Simulation summary

Q: What does DFT-PBEsol give for a (1 1 1)-oriented surface of Al$_{3}$Ag (Pm$\bar{3}$m) (9.3 Å film)?
A: The work function Φ is 4.12 eV.

Q: What does RPBE give for the (010) surface of TiMo (Cmmm) (21.0 Å film)?
A: The work function Φ is 4.46 eV.

Q: What does DFT-PBE give for a (1 1 1)-oriented surface of nickel disilicide (Fm$\bar{3}$m) (15.6 Å film)?
A: The work function Φ is 4.58 eV.
Measurements on NiSi2 (Fm-3m) find a work function of 5.03 eV.

Q: What does r²SCAN+D3(BJ) give for a (0001)-oriented surface of Li$_{2}$MgPb (P6$_{3}$/mmc) (17.3 Å film) (remark: doubtful: the k-mesh, or the interpolation on it, may be too coarse)?
A: The work function Φ is 2.90 eV.

Q: What does DFT-PBEsol give for the (100) surface of RuAsN (Pmn21) (7.1 Å film)?
A: The work function Φ is 4.47 eV.

Task: estimate the DFT (LDA) result for a (0001)-oriented surface of WCoAl (P3$_{1}$12) (6.4 Å film).
Answer: work function Φ 4.80 eV

Q: What does PBE+D3(BJ) give for a 2D sheet of In$_{2}$GaS$_{4}$ (P3m1) (1 layer) (remark: doubtful)?
A: The work function Φ is 4.13 eV.

Task: estimate the DFT (LDA) result for a film with its surfaces parallel to the (001) planes of niobium carbide (about 9 Å thick, with Hf for the outermost Nb).
Answer: work function Φ 3.87 eV

Task: estimate the DFT-PBE result for a (0 1 0)-oriented surface of TaMo$_{5}$ (Cmmm) (20.2 Å film).
Answer: work function Φ 4.49 eV

Q: What does DFT-PBE give for a (0001)-oriented surface of beta-molybdenum disilicide (P6$_{2}$22) (8.8 Å film)?
A: The work function Φ is 4.18 eV.
Experiment gives MoSi2 (I4/mmm) a work function of 4.73 eV.

Q: What does DFT (LDA) give for a substitutional Br impurity at the Se site (6-fold site) in a sheet of Sb$_{4}$SSe$_{2}$Te$_{3}$ (1 in 4) (remark: doubtful)?
A: The work function Φ is 4.56 eV.

Task: estimate the DFT (r2SCAN) result for a (0 0 1)-oriented surface of HfZr$_{2}$N$_{3}$ (I4/mmm) (20.6 Å film).
Answer: work function Φ 1.95 eV

Q: What does DFT-PBEsol give for a (10$\bar{1}$0)-oriented surface of 1T-platinum ditelluride (10.5 Å film)?
A: The work function Φ is 4.88 eV.
When PtTe2 (1T, P-3m1) is measured, the work function is 4.65 eV (single crystal, (001) face, ultraviolet photoelectron spectroscopy).

Task: estimate the DFT (r2SCAN) result for a (11$\bar{2}$0)-oriented surface of ZrTiN$_{2}$ (R$\bar{3}$m) (6.3 Å film).
Answer: work function Φ 2.96 eV

Task: estimate the r²SCAN+rVV10 result for a 2D sheet of 2H-tantalum disulfide (P6$_{3}$/mmc) (3 layers).
Answer: work function Φ 6.12 eV
Experiment gives TaS2 (P63/mmc) a work function of 5.6 eV.

Q: What does DFT-PBEsol give for a (1 0 0)-oriented surface of Ag$_{2}$CuSn (Pmn2$_{1}$) (6.9 Å film)?
A: The work function Φ is 4.55 eV.

Task: estimate the DFT (LDA) result for a film with its surfaces parallel to the (010) planes of CoCuSi$_{2}$ (about 12 Å thick (on the ordered crystal's own axes)).
Answer: work function Φ 4.28 eV

Task: estimate the DFT-PBEsol result for the (11-20) surface of HfMoN2 (P-6m2) (8.8 Å film).
Answer: work function Φ 4.07 eV

Task: estimate the DFT-PBE result for a neutral P vacancy in a sheet of AsPTe$_{3}$ (30-atom cell).
Answer: work function Φ 4.77 eV

Q: What does DFT (LDA) give for the (010) surface of CaAg (Cmcm) (22.8 Å film)?
A: The work function Φ is 1.91 eV.

Q: What does r²SCAN+D3(BJ)-ATM give for the (100) surface of NbSiAs (P4/nmm) (6.9 Å film)?
A: The work function Φ is 4.46 eV.

Q: What does rev-vdW-DF2 give for a (11$\bar{2}$0)-oriented surface of TaMoN$_{2}$ (P6$_{3}$/mmc) (5.8 Å film)?
A: The work function Φ is 4.14 eV.

Task: estimate the DFT (r2SCAN) result for a (1 1 0)-oriented surface of CuSn$_{4}$ (Ccce) (5.6 Å film).
Answer: work function Φ 4.45 eV

Q: What does revPBE give for a (10-10) film of TaN (about 7 Å thick, with V for the outermost Ta)?
A: The work function Φ is 3.73 eV.